{"formula": "HfSnGe2O8", "sg": "C2/m", "xc": "HSEsol", "calculated smallest direct gap [eV]": 3.620}
{"formula": "Rh5 Ta3", "sg": "Cmmm", "case": "+2.4% biaxial strain in the (010) plane, other dimensions held", "xc": "PBEsol", "density of states within about 0.2 eV of the Fermi level [states/eV per atom]": 0.868, "energy relative to the unstrained cell [meV/atom]": 29.96, "mean in-plane stress, positive in tension [GPa]": 12.84}
{"formula": "Al4 In2 N3 Sb3", "sg": "P3m1", "xc": "r²SCAN", "energy of formation [eV/atom]": -0.28}
{"formula": "AgNi2VS4", "sg": "P-42m", "case": "-1% biaxial strain in the (001) plane", "xc": "HSE06", "remark": "doubtful", "calculated band gap [eV]": 0.95}
{"formula": "Ba2 Ge1 S2 Se2", "sg": "P2_1/m", "case": "on the lattice of Ba2SiSe2S2", "xc": "TASK", "calculated band gap [eV]": 2.83}
{"formula": "Al1 Pd6 Y2", "sg": "C2/m", "xc": "LDA", "remark": "doubtful: it includes the strain energy of another functional's geometry", "energy of formation [eV/atom]": -0.85}
{"formula": "Ge1 Hf2 O8 Zn2", "sg": "C2/m", "xc": "MACE-MPA-0+D3(BJ) (machine-learned potential)", "shear modulus (Hill average) [GPa]": 23.46, "Young's modulus (Hill average) [GPa]": 63.44, "Poisson's ratio (Hill average)": 0.352, "longitudinal speed of sound in a polycrystal [km/s]": 3.786, "transverse speed of sound in a polycrystal [km/s]": 1.809, "elastic Debye temperature [K]": 262.6}
{"formula": "C3 S2 Ti6", "sg": "C2/m", "case": "+1% biaxial strain in the (100) plane", "xc": "HSEsol", "volume [Å³/atom]": 12.8}
{"formula": "Ca3CrO6", "sg": "R3", "xc": "PBEsol", "volume [Å³/atom]": 12.4}
{"formula": "Pt3CuGe6", "sg": "R-3m", "case": "+3% uniaxial strain along [0001]", "xc": "optB88-vdW", "density of states within about 0.2 eV of the Fermi level [states/eV per atom]": 0.352}
{"formula": "monoclinic LaTaO4", "sg": "P21/c", "xc": "HSE06", "calculated smallest direct gap [eV]": 5.099}
{"formula": "ordered Cd0.25Mg0.75S0.75Te0.25", "sg": "R3m", "xc": "r²SCAN", "energy of formation [eV/atom]": -1.29}
{"formula": "FeCoB2", "sg": "Amm2", "xc": "optB86b-vdW", "remark": "doubtful: it includes the strain energy of another functional's geometry", "energy of formation [eV/atom]": -0.39}
{"formula": "zincblende CdS", "xc": "HSE06", "volume [Å³/atom]": 25.6, "observed": "volume = 24.81 Å³/atom (diffraction)"}
{"formula": "Ta3V2Ni", "sg": "Cmmm", "xc": "MACE-MPA-0 (machine-learned potential)", "volume [Å³/atom]": 15.3}
{"formula": "ThRhAs", "sg": "F-43m", "case": "on the lattice of ThRhSb", "xc": "r²SCAN", "remark": "doubtful: the gap is so narrow that the bands may be inverted", "hole mass (harmonic mean over directions) [m_e]": 0.138}
{"formula": "Cr1 In1 Ni2", "sg": "Pm-3m", "xc": "MACE-MPA-0 (machine-learned potential)", "shear modulus (Hill average) [GPa]": 44.97, "Young's modulus (Hill average) [GPa]": 121.1, "elastic constant C11 [GPa]": 161.2, "elastic constant C12 [GPa]": 116.2, "elastic constant C44 [GPa]": 71.27, "Poisson's ratio (Hill average)": 0.346}
{"formula": "hexagonal Ga2S3", "sg": "P61", "xc": "evGW@r2SCAN", "calculated band gap [eV]": 3.77, "observed": "Ga2S3 (Cc): band gap = 2.8 eV"}
{"formula": "Fe3 Hf4 Pt1", "sg": "Pmmm", "case": "spins ferromagnetic", "xc": "rMS-RPBEl", "remark": "doubtful: it includes the strain energy of another functional's geometry", "energy of formation [eV/atom]": -0.51}
{"formula": "Na4 O5 U1", "sg": "I4/m", "case": "+0.75% uniaxial strain along [001]", "xc": "r2SCAN0", "calculated band gap [eV]": 5.06}
{"formula": "C2H8ZnN2O4Te2", "sg": "P2_1/c", "case": "at 8 GPa", "xc": "LDA", "remark": "doubtful", "mean electron mass [m_e]": 0.95}
{"formula": "Pd2 S3", "sg": "R-3m", "xc": "rVV10", "volume [Å³/atom]": 17.6}
{"formula": "Ir7 Nb5", "sg": "Pmm2", "case": "+3.6% biaxial strain in the (001) plane", "xc": "r²SCAN", "longest distance from Ir to its first shell of neighbours [Å]": 3.080, "strain normal to the (001) plane [%]": -3.800}
{"formula": "Co2 Ge1 Ti1", "sg": "Pm-3m", "xc": "SOGGA", "remark": "doubtful: it includes the strain energy of another functional's geometry", "energy of formation [eV/atom]": -0.42, "observed": "Co2 Ge1 Ti1 (Fm-3m): formation enthalpy = -237.2 kJ/mol (powder, 298 K, high-temperature direct synthesis calorimetry)"}
{"formula": "Ag1 Mn1 S2", "sg": "R3m", "xc": "SCAN", "remark": "doubtful: it includes the strain energy of another functional's geometry", "energy of formation [eV/atom]": -0.48}
{"formula": "Ag1 C1 N1", "sg": "R3m", "xc": "GLLB-SC", "mean electron mass [m_e]": 0.79}
{"formula": "gamma-GaSe", "sg": "R3m", "case": "+2.4% uniaxial strain along [1-100]", "xc": "LDA", "volume [Å³/atom]": 24.3, "observed": "unstrained GaSe (P63/mmc): volume = 24.24 Å³/atom (diffraction)"}
{"formula": "Mn2Fe3Co5", "sg": "P4/mmm", "case": "at 6 GPa", "xc": "PBEsol", "density of states within about 0.2 eV of the Fermi level [states/eV per atom]": 1.361, "spin polarisation near the Fermi level [%]": 28.01, "largest spin moment on one atom [μB]": 1.950}
{"formula": "scheelite-type ScVO4", "sg": "I4_1/a", "case": "-0.8% uniaxial strain along [110]", "xc": "r²SCAN", "energy relative to the unstrained cell [meV/atom]": 0.211, "uniaxial stress, positive in tension [GPa]": -0.737}
{"formula": "Li3 N1", "sg": "P6/mmm", "case": "+1.2% biaxial strain in the (0001) plane", "xc": "PBEsol", "remark": "doubtful", "static permittivity": 11.4, "observed": "unstrained Li3 N1 (P6/mmm): static permittivity = 6 (along c, infrared reflectivity)"}
{"formula": "Fe5 Ni1 Pt4", "sg": "P4/mmm", "case": "+1.5% uniaxial strain along [001], other dimensions held", "xc": "HSE06", "calculated band gap [eV]": 0.00}
{"formula": "As6 Ga1 In6 Sb1", "sg": "R3m", "case": "+3.6% biaxial strain in the (0001) plane, other dimensions held", "xc": "HSE06", "calculated band gap [eV]": 0.00}